| Compound | Symmetry | System | Theory | Remark | Volume [Å³ per atom] | experimental value |
|---|---|---|---|---|---|---|
| SrAs2Se4 | P1 | - | r2SCAN | - | 30 | - |
| HfTi<sub>2</sub>S<sub>6</sub> | R-3 | - | r2SCAN+D3(BJ) | - | 20 | - |
| SrZnO<sub>2</sub> | Pnma | at p = 8 GPa | B3LYP | - | 13 | SrZnO2 (Pnma) at ambient pressure: volume 13.90 Å³/atom (diffraction) |
| AgCdGaTe<sub>3</sub> | P1 | - | r2SCAN | - | 32 | - |
| VCu<sub>3</sub> | Fm-3m | - | MACE-MPA-0 (machine-learned potential) | - | 13 | - |
| alpha-Bi<sub>2</sub>SeO<sub>5</sub> | Aem2 | - | rVV10 | - | 16 | volume 15.91 Å³/atom (293 K, diffraction) |
| MgGeN<sub>2</sub> | R-3m | - | N12 | - | 9 | - |
| TaZr<sub>3</sub> | Pmm2 | - | PET-OMAD-S (machine-learned potential) | - | 21 | - |
| diamond (C) | - | - | MS0 | - | 6 | volume 5.67 Å³/atom (diffraction) |
| Y<sub>2</sub>FeZnC | P4/mmm | - | GAM | - | 18 | - |
| Hf<sub>2</sub>CoSn<sub>3</sub> | Cmmm | - | LDA | - | 22 | - |
| Zr<sub>2</sub>PdGa | P4/mmm | - | SevenNet-l3i5 (machine-learned potential) | doubtful: it relaxed to a cell whose proportions differ from the given one's by over 8% | 19 | - |
| InAl<sub>3</sub>N<sub>4</sub> | P3m1 | at p = 4 GPa | PET-OMAD-S (machine-learned potential) | - | 11 | - |
| Hg<sub>3</sub>NCl<sub>3</sub> | Pm | - | HSE06 | - | 26 | - |
| Pt<sub>4</sub>AlGa<sub>3</sub>Ge<sub>4</sub> | P-43m | - | PBEsol | - | 18 | - |
| SrNiSi | P4/nmm | - | MACE-MPA-0 (machine-learned potential) | - | 23 | - |